DFT results

Within r2SCAN+D3(BJ)-ATM, rhombohedral Ba₂BiTaO₆ (remark: without LO-TO splitting) is found to have a top optical phonon of 781 cm-1.
Cd4PbS5 (R3m) was studied in HSE, where its calculated smallest direct gap equals 2.244 eV.
Ti₂Al₃ (C2/m, No. 12) was studied in GGA-PBEsol, where its bulk modulus equals 113 GPa.
Within HSE, MgCd₃Hg₂S₆ (P3m1, No. 156) is found to have a lattice constant a of 4.155 Å, a lattice constant c of 20.22 Å, a density of 5.246 g/cm³, a mean distance to the nearest neighbour of 2.527 Å, a shortest distance from Mg to its first shell of neighbours of 2.455 Å and a longest distance from Mg to its first shell of neighbours of 2.497 Å.
Cd₂AlPN₄ (Pmn2₁, No. 31) was studied in r²SCAN, where its lowest optical phonon at the zone centre (negative if imaginary) equals 79.85 cm⁻¹.
Zn₂SnTe₂Se₂ (P2, No. 3) (under an applied pressure of 2 GPa) was studied in GGA-PBEsol (remark: without LO-TO splitting), where its top optical phonon equals 221 cm-1.
Within SevenNet-0 (machine-learned potential), V2NbSb (Ama2) is found to have a shear modulus (Hill average) of 44.31 GPa, a Young's modulus (Hill average) of 120.0 GPa, a Poisson's ratio (Hill average) of 0.354, a longitudinal speed of sound in a polycrystal of 4.955 km/s, a transverse speed of sound in a polycrystal of 2.357 km/s and an elastic Debye temperature of 310.2 K.
Within GGA-PBEsol, CaCdAl8O14 (C2) (+1.5% uniaxial strain along [010]) is found to have a volume of 12.4 Å³/atom.
Within LDA, HfAuAl (F-43m, No. 216) is found to have a volume of 19.6 Å³/atom.
Na₃LuBrCl₅ (P1, No. 1) was studied in HSE, where its volume equals 27.4 Å³/atom.
Within r²SCAN, InNbO₄ (Pnc2, No. 30) (-1.2% (001) biaxial strain) (remark: without LO-TO splitting) is found to have a top optical phonon of 846 cm-1. As measured, unstrained InNbO4 (P2/c) has a highest zone-centre phonon of 817 cm⁻¹ (powder, Raman spectroscopy).
Within r²SCAN, Cu₃SbS₂Te₂ (Cmm2, No. 35) (in the Cu₃VS₂Te₂ lattice) is found to have a density of states within about 0.2 eV of the Fermi level of 0.165 states/eV per atom.
InScO₃ (Imma, No. 74) was studied in GGA-PBEsol, where its volume equals 12.1 Å³/atom.
TaMo₈ (I4/mmm, No. 139) was studied in HSE, where its lowest optical phonon at the zone centre (negative if imaginary) equals 131.2 cm⁻¹.
Within vdW-DF, Mn₂N (P6₃/mmc, No. 194) is found to have a density of states within about 0.2 eV of the Fermi level of 0.985 states/eV per atom.
Hf₂Au₃ (P4/nmm, No. 129) (in the Ti₂Au₃ lattice) was studied in LDA (VWN), where its density of states within about 0.2 eV of the Fermi level equals 0.365 states/eV per atom.
Within r²SCAN, ordered AgBTe₀.₅SSe₀.₅ (C2, No. 5) (+1.2% (001) biaxial strain) is found to have an energy relative to the unstrained cell of 1.712 meV/atom and a mean in-plane stress, positive in tension of 1.219 GPa.
Ga4TeS3 (P3m1) (-2.25% biaxial strain in the (0001) plane) was studied in PBEsol+D3(BJ) (remark: without LO-TO splitting), where its top optical phonon equals 367 cm-1.
Within WC, NaInAs₂O₇ (C2, No. 5) is found to have a mean electron mass of 0.33 m_e.
Mg₃STe₂ (P-3m1, No. 164) was studied in LDA+SOC (remark: doubtful: the gap is so narrow that the bands may be crossed or inverted), where its calculated band gap equals 0.04 eV.
Within GGA-PBEsol, LiO8 (Cm) (at 6 GPa) is found to have a calculated band gap of 0.00 eV.
Ba₆S₅ (C2/m, No. 12) was studied in optB88-vdW (remark: doubtful: it includes the strain energy of another functional's geometry), where its energy of formation equals -2.13 eV/atom.
Within DD-RSH-CAM, KCaBiI₆ (P312, No. 149) (+1.6% biaxial (0001) strain at constant perpendicular cell length) is found to have a calculated smallest direct gap of 4.615 eV.
Within PET-OMat-S (machine-learned potential), CaPd₂Al (Pmmn, No. 59) is found to have a volume of 20.5 Å³/atom.